DFT results

| crystal | symmetry | theory | result | measured |
|---|---|---|---|---|
| AlNS₂Cl₆ | P2₁/m | r2SCAN+rVV10 | n-type DOS effective mass 8.2 m₀; effective conduction band density of states (300 K) 5.9e+20 per cm³; energy separation to the next conduction band 0.00 eV; effective mass (holes) 7.2 m₀; density of states effective mass of holes 6.1 m₀; effective density of states in the valence band at 300 K 3.7e+20 per cm³ | - |
| Ba₂PtGa₃ | Pmm2 | r²SCAN | occupation n_5p per Ba atom 5.9; band center ε_5p − EF of occupied Ba states -13.62 eV; occupation n_5d per Pt atom 9.2; band center ε_5d − EF of occupied Pt states -2.97 eV; occupation n_4s per Ga atom 1.3; band center ε_4s − EF of occupied Ga states -6.18 eV | - |
| KFe₂Cl₆ | P1̄ | r2SCAN+U+rVV10 | principal component of the electric field gradient at the potassium site -0.83 ×10²¹ V/m²; asymmetry parameter of the electric field gradient at K 0.78; modulus of the potassium nuclear quadrupole coupling e²Qq/h 1.21 MHz; frequency of the uppermost K NQR line 0.666 MHz | - |
| AlPO4 | C2 | r²SCAN | occupation n_3p per Al atom 0.7; Al 3p-band center vs. VBM (occupied states) -4.31 eV; occupation n_3p per P atom 1.1; P 3p-band center vs. VBM (occupied states) -5.13 eV; occupation n_2p per O atom 5.1; O 2p-band center vs. VBM (occupied states) -2.64 eV | - |
| MoSe₂ | P6̄m2 | HSE06 | calculated band-gap energy 1.80 eV | MoSe2 (P-6m2): optical gap 1.63 eV (film, 1 layer, 8 K, photoluminescence) |
| Zr4AsN3 | P63/mmc | r²SCAN | plasma energy ħω_p 2.95 eV; Fermi-surface rms average of vF 4.96 ×10⁵ m/s; ρ0 × λ 29.8 ×10⁻¹⁶ Ω m²; smallest principal plasma frequency 2.88 eV; largest principal plasma frequency 2.99 eV; ρλ product along the best axis 28.3 ×10⁻¹⁶ Ω m² | - |
| La₂Ir₄Ge₃Sb | P4̄m2 | r²SCAN | minimum Ir–Ge interatomic distance 2.46 Å; minimum Ir–Sb interatomic distance 2.57 Å; minimum La–Ir interatomic distance 3.30 Å | - |
| CaRh₂GaSi | P4/nmm | r²SCAN | average volume per atom 17.1 A^3/atom | - |